{"formula": "Hf₃Re", "sg": "Immm", "xc": "DFT-PBEsol", "energy of formation [eV/atom]": -0.18}
{"formula": "MoNi₄", "sg": "I4/m", "xc": "DFT-r2SCAN", "density [g/cm³]": 9.70, "energy above competing phases [meV/atom]": 6, "cohesive energy [eV/atom]": 4.89, "states at Fermi level [per eV per atom]": 1.06}
{"formula": "Sc₂ZnAl₃Ge₄", "sg": "Pm", "xc": "DFT-r2SCAN", "density [g/cm³]": 4.60, "energy above competing phases [meV/atom]": -1, "cohesive energy [eV/atom]": 3.98, "states at Fermi level [per eV per atom]": 0.24}
{"formula": "θ-tantalum nitride", "case": "dilute limit of Sr doping", "xc": "DFT-r2SCAN", "heat of solution of Sr [eV]": 3.79, "heat of solution of Sr at saturation [eV]": 5.44, "change of volume by one atom of Sr [Å³]": 8.6}
{"formula": "fergusonite LaNbO4", "sg": "C2/c", "case": "ion: Cu, by: interstitial, directions: 1", "xc": "a search for hops corrected in HSE06 (with a learned potential, which alone relaxed some or all structures)", "remark": "here with no correction for the supercell's size", "migration barrier for interstitial Cu along the easiest path, by HSE06 [eV]": 0.532}
{"formula": "stannite Cu2CdSnS4", "sg": "I-42m", "xc": "r²SCAN+rVV10", "density [g/cm³]": 4.83, "cohesive energy [eV/atom]": 3.70, "expt.": "density = 4.77 g/cm³ (tetragonal, calculated from X-ray cell)"}
{"formula": "Sr₅YO₆(131) slab", "sg": "C2/m", "xc": "DFT-r2SCAN", "remark": "on (131), next to O and Sr", "energy of H2's fragments side by side in r2SCAN [eV]": 0.48, "transition-state energy for splitting H2 in r2SCAN [eV]": 0.51}
{"formula": "Cs₂HgGeTe₄(110) slab", "sg": "I4̄2m", "xc": "band alignment in G0W0 (on r²SCAN's bands)", "remark": "about 2.0 eV more on a face of like energy", "ionisation energy by G0W0 [eV]": 3.95, "electron affinity by G0W0 at the most stable face [eV]": 2.48}
{"formula": "potassium tungstate", "sg": "I4/mmm", "xc": "DFT-r2SCAN", "volume [Å³/atom]": 14.8, "expt.": "K2WO4 (C2/m): volume = 18.36 Å³/atom (diffraction)"}
{"formula": "Ir2BeGa", "sg": "Fm-3m", "case": "interstitial O", "xc": "DFT-r2SCAN", "binding energy of one added O atom [eV]": -1.36, "volume that one added O atom takes up [Å³]": 9.6, "change of the cell's net moment with one O atom added [μB]": 0.00}
{"formula": "kesterite CZTS", "xc": "r²SCAN+rVV10", "shear modulus [GPa]": 32, "Young's modulus [GPa]": 84}
{"formula": "HfZrN₂", "sg": "R3̄m", "case": "interstitial sulfur atom (Sᵢ)", "xc": "DFT-r2SCAN", "change of the cell's net moment with one S atom added [μB]": 0.00}
{"formula": "Fe3Ni4", "sg": "I4/mmm", "case": "(112) surface", "xc": "DFT-r2SCAN", "surface energy [J/m2]": 2.33}
{"formula": "Ti2Nb3Mo4", "sg": "I4/mmm", "case": "(110) surface", "xc": "DFT-r2SCAN", "surface energy [J/m2]": 2.39}
{"formula": "CsRuS₂", "sg": "C2/c", "xc": "DFT-r2SCAN", "net moment [μB/atom]": 0.00}
{"formula": "Sc₁₆W₁₅N₄₈S", "sg": "R3", "xc": "r²SCANh", "energy of formation [eV/atom]": -1.04}
{"formula": "SrLaAgS₃", "sg": "C2/m", "xc": "evGW0 from r²SCAN", "least direct gap by evGW0 [eV]": 2.48}
{"formula": "zinc phosphorus trisulfide(0001) slab", "sg": "R3̄", "xc": "band alignment in G0W0 (on r²SCAN's bands)", "ionisation energy by G0W0 [eV]": 7.28, "electron affinity by G0W0 at the most stable face [eV]": 3.74}
{"formula": "WTc₂Si(331) slab", "sg": "Fm3̄m", "xc": "DFT-r2SCAN", "work function [eV]": 4.52}
{"formula": "BaHoAgTe₃", "sg": "Cmcm", "xc": "DFT-r2SCAN", "remark": "4f moments left out", "net moment [μB/atom]": 0.00}
{"formula": "CaV₃O₈", "sg": "C2/m", "xc": "harmonic phonons (r²SCAN, with PBEsol+U's Born charges)", "lowest optical phonon at Γ (negative if imaginary) by r2SCAN [cm⁻¹]": 86, "highest phonon at Γ without the LO shift by r2SCAN [cm⁻¹]": 975, "lowest phonon among the waves that double the cell (negative if imaginary) by r2SCAN [cm⁻¹]": -36, "most imaginary phonon (negative, or 0 if there is none) by r2SCAN [cm⁻¹]": -36, "top of the phonon spectrum by r2SCAN [cm⁻¹]": 1007}
{"formula": "Na2CO3", "sg": "P63/mmc", "xc": "r²SCAN+rVV10", "density [g/cm³]": 2.48, "energy above competing phases [meV/atom]": 30, "cohesive energy [eV/atom]": 4.97, "expt.": "Na2CO3 (C2/m): density = 2.532 g/cm³ (at STP), cohesive energy = 2809.5 kJ/mol (enthalpy of atomisation at 298.15 K)"}
{"formula": "PtIn₆Ge₂O₉", "sg": "Fm3̄m", "xc": "evGW0 from r²SCAN", "least direct gap by evGW0 [eV]": 3.03}
{"formula": "NaRuAs(001) slab", "sg": "P4/nmm", "xc": "DFT-r2SCAN", "surface energy [J/m2]": 0.27}
{"formula": "Rb₂ZnGeTe₄(110) slab", "sg": "I4̄2m", "xc": "HSE06, as a correction to r²SCAN+rVV10", "remark": "about 2.6 eV more on a face of like energy", "ionisation energy by HSE06 [eV]": 3.24, "electron affinity by HSE06 at the most stable face [eV]": 2.12}
{"formula": "Ba₃Ta₂O₇", "sg": "I4/mmm", "xc": "DFT-r2SCAN", "volume [Å³/atom]": 15.1}
{"formula": "shandite Co₃InSnS₂", "xc": "r²SCAN+rVV10", "energy of formation [eV/atom]": -0.36}
{"formula": "TlCdHfF₇", "sg": "Cmcm", "xc": "DFT-r2SCAN", "energy of formation [eV/atom]": -3.21}
{"formula": "BiCdO3", "sg": "R3", "case": "wavelength: 450", "xc": "HSE06 with independent particles", "electronic permittivity by independent particles on HSE06's bands": 5.19}
{"formula": "bismuth copper oxyselenide", "sg": "P4/nmm", "xc": "DFT-r2SCAN", "shear modulus [GPa]": 33, "Young's modulus [GPa]": 88, "expt.": "Young's modulus = 76.5 GPa (298 K)"}
{"formula": "Y₂₀Si₁₁Sb", "sg": "Amm2", "xc": "DFT-r2SCAN", "energy of formation [eV/atom]": -0.81}
{"formula": "Cu₂HgIn₂S₅", "sg": "C222₁", "case": "neutral missing copper atom (v_Cu), under copper-rich conditions", "xc": "DFT-r2SCAN", "defect formation energy [eV]": 0.77}